First-principles data

Calculations on CoMn2Ni9 in P-3m1 with HSE06 yield a magnetization M of 1.4 μB/atom. With PBEsol+SOC, we obtain for TiCo3 in R-3m a magnetization M of 0.7 μB/atom. With EV93, we obtain for Rb2VF4 in I4/mmm (+0.5% biaxial strain in the (001) plane) a magnetization M of 0.0 μB/atom. With PBEsol, we obtain for CoMnSi2Tb in I-4m2 a magnetization M of 1.5 μB/atom. Calculations on Fe3Al in Fm-3m (+2% biaxial strain in the (001) plane) with WC yield a magnetization M of 1.5 μB/atom. Experiment gives unstrained Fe3Al (Fm-3m) a saturation moment per atom of 1.3 μB. With PBEsol, we obtain for TmZn2 in Imma a magnetization M of 0.4 μB/atom. Calculations on ZnFeP2O7 in P1 with WC yield a magnetization M of 0.4 μB/atom. With PBEsol, we obtain for Co3GaMg2 in R-3m (+1% biaxial strain in the (0001) plane) a magnetization M of 0.6 μB/atom. With r²SCAN, we obtain for FeMn4Ni3 in Fmm2 (remark: doubtful: the cell isn't fully relaxed) a magnetization M of 0.5 μB/atom. With r²SCAN, we obtain for K2O6RuSc in Amm2 a magnetization M of 0.1 μB/atom. With HSE06, we obtain for F6MnTi in Fm-3m (+2% uniaxial strain along [111]) a magnetization M of 0.6 μB/atom. With TPSS, we obtain for Au2Mn in Immm a magnetization M of 1.4 μB/atom. When Au2Mn (I4/mmm) is measured, the saturation moment per atom is 1.16 μB (in a saturating field, field-induced ferromagnetic state, above 20 kOe). Calculations on CuGdO2 in P63/mmc (at 4.5 GPa) with DD-r²SCANH yield a magnetization M of 1.8 μB/atom. Calculations on CoIrMnPb in F-43m (at 12 GPa) with PBEsol yield a magnetization M of 1.3 μB/atom. Calculations on CoNiTa in P63/mmc (on the lattice of TaIrCo) with HSE06 yield a magnetization M of 0.7 μB/atom. Calculations on CuO3Si in Pmma (-3% uniaxial strain along [010]) with r²SCAN+rVV10 (remark: not the ground state) yield a magnetization M of 0.2 μB/atom. With HSE06, we obtain for L12 AlNi3 (-0.8% biaxial strain in the (001) plane) a magnetization M of 0.3 μB/atom. Experiment gives unstrained AlNi3 (Pm-3m) a net moment of 0.0563 μB/atom (at a low temperature). With PBEsol, we obtain for Co5Ir in C2/m a magnetization M of 1.3 μB/atom. With HSE06, we obtain for epsilon-Fe3N a magnetization M of 2.4 μB/atom. As measured, it has a saturation moment per atom of 1.51 μB (average per Fe atom). With PBEsol, we obtain for Ba2ErTaO6 in Fm-3m a magnetization M of 0.3 μB/atom. With BEEF-vdW, we obtain for cubic Mn2RuSn in F-43m (-0.5% biaxial strain in the (111) plane) a magnetization M of 1.8 μB/atom. Calculations on Au5Co in Cmmm with r²SCAN (remark: not the ground state) yield a magnetization M of 0.3 μB/atom. With HISS, we obtain for Cd5NiO6 in C2/m a magnetization M of 0.2 μB/atom. With HSE06, we obtain for TiNb2Mn3 in P4/mmm a magnetization M of 0.0 μB/atom.